Simulation summary

crystal  space group  case  method  result  lab value
FeMnB$_{2}$  No. 38  -  r2SCAN  shear modulus 188 GPa; Young's modulus 446 GPa  -
AlRu$_{34}$O$_{2}$  No. 166  -  r2SCAN  density 11.96 g/cm³; energy above competing phases 21 meV/atom; cohesive energy 6.26 eV/atom; states at Fermi level 0.71 per eV per atom  -
Cr(NH3)4O(OH)·2H2O  Cm  -  r²SCAN+rVV10  density 1.59 g/cm³; energy above competing phases 49 meV/atom; cohesive energy 3.58 eV/atom  -
strontium carbide-I  -  -  r2SCAN  volume 19.1 Å³/atom  volume 19.09 Å³/atom (diffraction)
Sn$_{2}$Fe$_{4}$NbTi  No. 123  -  r2SCAN  shear modulus 81 GPa; Young's modulus 203 GPa  -
Nb$_{3}$TiB$_{8}$  No. 191  -  r2SCAN  shear modulus 233 GPa; Young's modulus 551 GPa  -
Be13C5N2  I-4m2  -  r2SCAN  formation energy -0.47 eV/atom  -
(O2)Al2F8  P-1  -  r²SCAN+rVV10  net magnetic moment 0.00 μB/atom  -
SnGaAg$_{3}$O$_{5}$  No. 14  -  r²SCAN+rVV10  formation energy -1.18 eV/atom  -
TlRbI$_{2}$Br$_{2}$  No. 52  start: r²SCAN  derived from DFT (r²SCAN)  band gap of the r2SCAN run from which G0W0 starts 1.94 eV  -
IrSnTeSe$_{6}$  No. 10  -  r²SCAN+rVV10  density 6.90 g/cm³; energy above competing phases 40 meV/atom; cohesive energy 3.57 eV/atom; states at Fermi level 0.41 per eV per atom  -
VHBr  No. 59  -  HSE06  theoretical least direct gap 2.20 eV  -